Computed values

Ti2TaNbCu8 [C2/m] (-1% biaxial strain in the (010) plane) was studied in PET-OMAD-S (machine-learned potential) (remark: without LO-TO splitting), where its highest phonon wavenumber at q = 0 (without LO–TO splitting) equals 303 cm^-1. Al3GaP2AsSb [Pmm2] was studied in PET-MAD-S 1.6+D3(BJ) (machine-learned potential), where its longitudinal sound speed in the polycrystalline material equals 5.694 km s⁻¹, its polycrystalline transverse sound velocity equals 3.236 km s⁻¹ and its ΘD (elastic) equals 377.8 K. Pd3CuNi2In6 [R-3, rhombohedral] (on the lattice of Pd3CuAu2In6) was studied in SevenNet-l3i5 (machine-learned potential) (remark: without LO-TO splitting), where its highest phonon wavenumber at q = 0 (without LO–TO splitting) equals 170 cm^-1. AlGa2B6 [R-3m, rhombohedral] was studied in WC (remark: doubtful: it includes the strain energy of another functional's geometry), where its AlB2–GaB2 mixing energy (P6/mmm endmembers as reference) equals 11.63 meV/atom. Mg2Sb2S4BrCl [Cm] was studied in PBEsol, where its cell volume per atom equals 22 Å³/atom. Sn2InN [R-3m, rhombohedral] was studied in HSE12s, where its cell volume per atom equals 21 Å³/atom. lithium peroxide [C2/m, monoclinic] was studied in PBEsol, where its lattice parameter a equals 5.642 Å, its b equals 3.493 Å, its lattice constant c equals 3.889 Å, its calculated density equals 2.158 g/cc, its average distance from each atom to its closest neighbor equals 1.732 Å and its conventional-cell β equals 112.9 degrees. Measurements on LiO (hexagonal, P63/mmc) find a density of 2.36 g/cm³. Within PBEsol, Ta2MoN3 [R32] (+1% uniaxial strain along [0001]) is found to have a cell volume per atom of 10 Å³/atom. trirutile-type magnesium tantalate (+1.6% uniaxial strain along [110], other dimensions held) was studied in HSE06, where its theoretical minimum direct band gap equals 4.422 eV, its strain energy equals 3.591 meV/atom and its longitudinal stress in uniaxial tension (+) or compression (−) equals 6.193 GPa. In experiments on unstrained MgTa2O6 (P42/mnm), the band gap is 4.28 eV (absorption edge in optical transmission). monoclinic indium germanate was studied in MS1, where its cell volume per atom equals 13 Å³/atom. Experimentally, In2Ge2O7 (C2/m) has a volume of 12.73 Å³/atom (300 K, diffraction). Within PBEsol, ZrGa2-type TiAl2 (-2% biaxial strain in the (100) plane) is found to have a theoretical energy band gap of 0.0 eV. Ba2NbSnO6 [Fm-3m, cubic] was studied in PBEsol, where its DOS near EF (about ±0.2 eV) equals 0.184 states/eV per atom, its Voigt–Reuss–Hill shear modulus equals 63.99 GPa, its polycrystalline Young's modulus (Hill) equals 166.2 GPa, its single-crystal elastic constant C11 equals 250.3 GPa, its single-crystal elastic constant C12 equals 80.96 GPa and its single-crystal elastic constant C44 equals 53.00 GPa. Within r²SCAN, AlB2-type tantalum diboride [P6/mmm, hexagonal] is found to have a resistivity ρ at 300 K of 12 μΩ·cm. In the lab, it shows a resistivity of 14 μΩ cm (298 K, probably sintered sample). Ti2Nb2VN5 [P3m1, trigonal] was studied in r²SCAN, where its formation energy equals -1.4 eV per atom. IrAl [P3m1, trigonal] was studied in PBEsol, where its cell volume per atom equals 14 Å³/atom. Within PET-MAD-S 1.6 (machine-learned potential), Y2ScInN4 [P4/mmm, tetragonal] (-0.5% biaxial strain in the (001) plane) is found to have a strain energy of 0.791 meV/atom and an average in-plane stress (tensile positive) of -1.910 GPa.